Computed values

A neutral missing sulfur atom (site 3 of 3) in Ta2PdS3Se3 in Cm (relative to the pure elements, supercell of 27 atoms) was studied in r2SCAN+D3(BJ), where its defect formation energy equals 2.8 eV.
Within GGA-PBEsol, the SnInAg(11-20) surface in P3m1 (5.0 Å thick layer) (remark: doubtful) is found to have a density of states within about 0.2 eV of the Fermi level of 0.436 states/eV per atom.
Within r2SCAN+D3(BJ), a 2D form of ZnPS3 in C2/m (2 monolayers) is found to have an electron affinity of 3.6 eV.
Within GGA-PBE, a neutral missing indium atom (next to 5 Au and 8 In) in In2Au in P4/nmm (24-atom cell, In-rich growth conditions) is found to have a defect formation energy of 0.6 eV.
the AlGaN2(11-20) surface in P3m1 (4.7 Å thick layer) was studied in HSE06@PBE, where its electron affinity equals 3.5 eV.
the GaZnPtSr(11-20) surface in R3m (4.4 Å thick layer) was studied in GGA-PBEsol (remark: doubtful), where its density of states within about 0.2 eV of the Fermi level equals 0.665 states/eV per atom.
A 2D form of carbon in Fmmm (2 monolayers) was studied in rVV10, where its work function equals 4.3 eV. In the lab, C (graphene monolayer, P63/mmc) shows a work function of 4.47 eV (monolayer, UPS).
A sheet of WS2 was studied in HSE06, where its theoretical band gap equals 2.5 eV.
Within PET-OMat-S (machine-learned potential), the Zr4CN3(010) surface in C2/m (6.5 Å thick layer) is found to have a surface energy of 2.5 J/m2.
Within GGA-PBEsol, a neutral missing germanium atom in Ti2SiGe in P-6m2 (relative to the pure elements, supercell of 36 atoms) is found to have a defect formation energy of 2.8 eV.
Within LDA, a neutral C interstitial in NiAl7 in C2/m (32-atom cell) is found to have a density of states within about 0.4 eV of the Fermi level of 0.353 states/eV per atom.
A neutral tungsten-on-selenium antisite defect (site 3 of 3) in W2SSe3 in P3m1 (relative to the pure elements, supercell of 24 atoms) was studied in rev-vdW-DF2, where its defect formation energy equals 5.9 eV.
Within GGA-PBEsol, the (110) surface of RuCo3Ni2 in Pmmm (6.1 Å film) is found to have a mean distance to the nearest neighbour of 2.426 Å, a distance between the film's outermost nuclei of 4.056 Å and a shortest distance between two atoms of 2.388 Å.
Within HSE06@PBE, Y2InGa9N12 in P1 is found to have a theoretical band gap of 2.4 eV.
Within GGA-PBE, the CsGeBr2Cl(010) surface in Cm (12.0 Å thick layer) is found to have an electron affinity of 3.3 eV.
monoclinic cobalt monogermanide in C2/m was studied in LDA, where its shortest distance between two atoms equals 2.324 Å.